Simulation summary

Crystal & Symmetry & System & Method & Remark & Result & measured \\
\hline
SnSiGe2 & R3m & +1.6% uniaxial strain along [0001], other dimensions held & GFN1-xTB (tight binding) & - & energy relative to the unstrained cell 2.459 meV/atom; uniaxial stress, positive in tension 1.826 GPa & - \\
Sc2InAl2N5 & R3m & R3m order with 12% unlike pairs & DFT (PBE) & doubtful: it includes the strain energy of another functional's geometry & energy relative to the R-3m order with 0% unlike pairs -8.995 meV/atom & - \\
Fe$_{2}$PdNi & Pmm2, no. 25 & - & EAM (force field) & without LO-TO splitting & top optical phonon 253 cm-1 & - \\
Sc$_{2}$SeTe$_{2}$ & - & isolated sheet & HSE06 hybrid DFT & - & electron affinity 4.76 eV & - \\
Cu$_{2}$In$_{2}$S$_{3}$Se & C2, no. 5 & -0.5% uniaxial strain along [010] & DFT (PBEsol) & - & volume 21.5 Å³/atom & - \\
Co$_{3}$Ag$_{3}$Sn$_{2}$ & Pmm2, no. 25 & - & DFT (PBE) & - & net moment 0.52 μB/atom & - \\
TiTaRuCo & P4mm & - & DFT (PBE) & - & lattice constant a 3.080 Å; lattice constant c 6.178 Å; density 11.02 g/cm³; mean distance to the nearest neighbour 2.645 Å; shortest distance from Ta to its first shell of neighbours 2.674 Å; longest distance from Ta to its first shell of neighbours 3.174 Å & - \\
NdCo3NiC & P6/mmm & - & DFT (PBE) & - & lattice constant a 5.061 Å; lattice constant c 6.714 Å & - \\
BaCaNb$_{2}$O$_{6}$ & P4/mmm, no. 123 & - & DFT (PBEsol) & - & volume 13.1 Å³/atom & - \\
In$_{2}$Ga$_{5}$As$_{2}$Sb$_{5}$ & Cm, no. 8 & -1% biaxial strain in the (100) plane & DFT (PBEsol) & - & longest distance from Ga to its first shell of neighbours 2.658 Å; strain normal to the (100) plane 0.678 % & - \\
hcp Pd & P63/mmc & +4.5% shear strain between [1-100] and [0001] & GFN1-xTB (tight binding) & without LO-TO splitting & top optical phonon 183 cm-1 & - \\
Cr$_{5}$FeSe$_{3}$Te$_{3}$ & P3m1, no. 156 & -1.5% biaxial strain in the (0001) plane & DFT (PBE) & - & net moment 1.46 μB/atom & - \\
Ge$_{2}$SSe & Pm, no. 6 & +2% biaxial strain in the (001) plane & HSE06@PBE & - & calculated smallest direct gap 1.726 eV & unstrained Ge2SSe (alloy, Pnma): smallest direct gap = 1.38 eV (polarised absorption and photoreflectance) \\
Li$_{2}$AgCl$_{3}$ & Immm, no. 71 & +2.4% biaxial strain in the (100) plane & r2SCAN+D3(BJ) & doubtful & hole mass (harmonic mean over directions) 1.323 m_e & - \\
Ru$_{3}$MnO$_{8}$ & C2/m, no. 12 & +3% biaxial strain in the (001) plane & DFT (PBEsol) & - & calculated band gap 0.00 eV & - \\
m-ZrO$_{2}$ & - & -3% biaxial strain in the (001) plane & DFT (PBE) & - & energy relative to the unstrained cell 25.83 meV/atom; mean in-plane stress, positive in tension -11.38 GPa & - \\
SiO2 & P6222 & - & rigid-ion Morse (force field) & without LO-TO splitting & top optical phonon 1077 cm-1 & SiO2 (P42/mnm): highest zone-centre phonon = 966.2 cm⁻¹ (Raman) \\
ZnSnN2 & R3m & - & PBE+D3 & without LO-TO splitting & top optical phonon 581 cm-1 & - \\
Mg$_{2}$Zn$_{3}$O$_{5}$ & I$\bar{4}$m2, no. 119 & - & SevenNet-0 (machine-learned potential) & - & shear modulus (Hill average) 40.70 GPa; Young's modulus (Hill average) 109.9 GPa; elastic constant C11 196.8 GPa; elastic constant C12 61.16 GPa; elastic constant C13 109.5 GPa; elastic constant C33 144.5 GPa & - \\
NaAs & P2$_{1}$2$_{1}$2$_{1}$, no. 19 & at 1 GPa & TPSS & - & hole mass (harmonic mean over directions) 0.635 m_e & - \\
Pd4AuAgSn4 & Pm & +1.5% shear strain between [100] and [010] & MACE-MPA-0 (machine-learned potential) & - & energy relative to the unstrained cell 0.238 meV/atom; shear stress 0.255 GPa & - \\
Co & Fm-3m & - & LAK & - & net moment 1.88 μB/atom & saturation moment per atom = 1.7 μB (close-packed cubic) \\
Ag & Fm$\bar{3}$m, no. 225 & - & DFT (PBE) & - & volume 17.8 Å³/atom & volume = 17.05 Å³/atom (293 K, diffraction) \\
O3-NaTiO2 & R-3m & - & DFT (PBEsol) & without LO-TO splitting & top optical phonon 595 cm-1 & - \\